[optB86b-vdW] ilmenite TiMgO3: volume per atom = 10.3 A^3/atom; vs measured: volume = 10.25 Å³/atom (diffraction)
[hybrid DFT (HSE06)] Bi2Ga4O9 (Pbam): volume per atom = 13.1 A^3/atom; vs measured: volume = 12.96 Å³/atom (diffraction)
[DFT (r2SCAN)] Mg3Pd (P63/mmc): volume per atom = 19.4 A^3/atom; vs measured: Mg3Pd (P63cm): volume = 19.39 Å³/atom (293 K, diffraction)
[DFT (r2SCAN)] orthorhombic InScN2 (Pmma): volume per atom = 14.1 A^3/atom
[r2SCANh] monoclinic SnHg7Cu16Ge8S32 (Cm): volume per atom = 20.0 A^3/atom
[DFT (r2SCAN)] tetragonal AlCuPt2 (P4/mmm): volume per atom = 13.8 A^3/atom
[DFT (r2SCAN)] Ba2MnB6O12 (R-3): volume per atom = 11.8 A^3/atom; vs measured: volume = 11.78 Å³/atom (diffraction)
[r2SCAN0] triclinic TaHf15O32 (P1): volume per atom = 11.4 A^3/atom
[r2SCAN+rVV10] tetragonal Ga6Y (P4/nbm): volume per atom = 18.6 A^3/atom; vs measured: volume = 19.07 Å³/atom (diffraction)
[DFT (r2SCAN)] orthorhombic CuIr2La3 (Pnma): volume per atom = 24.6 A^3/atom
[DFT (r2SCAN)] Hf15RuGe16 (Cm): volume per atom = 18.0 A^3/atom
[DFT (r2SCAN)] orthorhombic Al2Ni5Fe (Pbam): volume per atom = 11.2 A^3/atom
[r2SCAN+rVV10] Tl3VSe4 (I-43m): volume per atom = 28.9 A^3/atom
[r2SCAN+rVV10] triclinic LiGeSbTe3 (P1): volume per atom = 28.2 A^3/atom
[r2SCAN+U] triclinic Fe11O12 (P-1): volume per atom = 10.3 A^3/atom
[r2SCANh] orthorhombic Cr11VSi24 (F222): volume per atom = 11.5 A^3/atom
[r2SCAN+rVV10] tetragonal BiSr2H (P4/nmm): volume per atom = 34.5 A^3/atom
[r2SCAN+U] orthorhombic VTaO5 (Pnma): volume per atom = 16.4 A^3/atom; vs measured: volume = 16.19 Å³/atom (diffraction)
[DFT (r2SCAN)] tetragonal GaCuSr2O3S (P4/nmm): volume per atom = 14.7 A^3/atom
[DFT (r2SCAN)] tetragonal SnHgCuAgS4 (I-4): volume per atom = 22.9 A^3/atom
[DFT (r2SCAN)] 5H-VBaO3: volume per atom = 12.8 A^3/atom
[DFT (r2SCAN)] monoclinic AlYSe3 (P2_1/c): volume per atom = 27.7 A^3/atom
[DFT (r2SCAN)] tetragonal HgCuAgSiS4 (I-4): volume per atom = 20.7 A^3/atom
[r2SCAN+rVV10] rhombohedral MoF3 (R-3c): volume per atom = 13.4 A^3/atom; vs measured: volume = 14.10 Å³/atom (diffraction)
[optB86b-vdW] rhombohedral Sc2SBr2 (R-3m): volume per atom = 22.5 A^3/atom
[HSEsol] orthorhombic CdHgOSe (Pca2_1): volume per atom = 20.8 A^3/atom
[hybrid DFT (HSE06)] Ruddlesden-Popper Cr2Sr3O7: volume per atom = 12.1 A^3/atom
[r2SCAN+rVV10] triclinic Sn2CaF6 (P-1): volume per atom = 16.0 A^3/atom; vs measured: volume = 16.73 Å³/atom (diffraction)
[hybrid DFT (HSE06)] AgZn2BO4 (Pmn21): volume per atom = 10.6 A^3/atom
[DFT (r2SCAN)] tetragonal Al2CuMn (I4/mmm): volume per atom = 13.4 A^3/atom
[r2SCAN+U] Mn2GeO4 (Pnma): volume per atom = 12.2 A^3/atom
[hybrid DFT (HSE06)] cubic MgN2O6 (Pa-3): volume per atom = 12.2 A^3/atom